Computed values

With DFT-PBEsol, we obtain for a neutral vacant Sb site in aluminium antimonide (space group I-4m2) (biaxially strained by +1.6% in the (001) plane, cell of 54 atoms) an average outward movement of the atoms coordinating the defect site of -0.257 Å and a largest displacement of a host atom of 0.273 Å.

Calculations on Mg4SnGeSi2N8 (space group P1) with DFT (LDA) (remark: doubtful) yield a hole effective mass mh* harmonically averaged over directions of 2.485 m0.

With DFT-PBEsol, we obtain for the (100) face of Sr2Pb3 (space group P4/mbm) (slab thickness = 16.9 Å) a WF of 3.13 eV.

With DFT-HSE06, we obtain for the (11-20) face of Al2AsSb (space group R3m) (slab thickness = 10.4 Å) an ionization potential of 5.40 eV.

With DFT-PBE, we obtain for the (010) face of SnGeO4 (space group P2_1/c) (slab thickness = 4.7 Å) an avg. NN distance rNN of 1.888 Å, a film thickness (nucleus to nucleus) of 4.377 Å and a minimum distance between any two atoms of 1.828 Å.

With optB88-vdW, we obtain for Pt2SSe2Te (space group P3m1) an average DOS within approximately ±0.4 eV of the Fermi level of 0.281 states/eV per atom.

Calculations on the (001) face of CuZn2As2O8 (space group P-1) (slab thickness = 6.3 Å) with DFT-r2SCAN yield a magnetic moment per atom of 0.08 μ_B/atom.

Calculations on the (100) face of alpha-ThSi2-type lanthanum disilicide (slab thickness = 8.5 Å) with r2SCAN+SOC yield a WF of 3.43 eV.

As measured, undoped SnS2 (4-layer polytype, P63mc) has a band gap of 2.22 eV (optical absorption). Calculations on As replacing S (site 1 of 2) in 4H-stannic sulfide (1-in-16 replacement) with PBE+D3(BJ) yield a calculated maximum gap around the Fermi energy of 0.398 eV and a calculated E_LUMO − E_HOMO of 0.000 eV.

In experiments on AlGa2N3 (alloy, P63mc), the band gap is 4.09 eV (film, photoluminescence peak). Calculations on O substituting for N (next to 2 Al and 2 Ga) in AlGa2N3 (space group Cmc21) (16.7% O) with HSEsol yield a calculated maximum gap around the Fermi energy of 2.618 eV and a calculated E_LUMO − E_HOMO of 0.000 eV.

Calculations on Ti replacing Ta in VTaC2 (space group R-3m) (1-in-7 replacement) with DFT-r2SCAN yield an average DOS within approximately ±0.4 eV of the Fermi level of 0.412 states/eV per atom.

With SevenNet-l3i5+D3(BJ) (machine-learned potential), we obtain for O replacing N (site 2 of 2) in beta-trisilicon tetranitride (1-in-16 replacement) a ΔE_sub of -0.97 eV.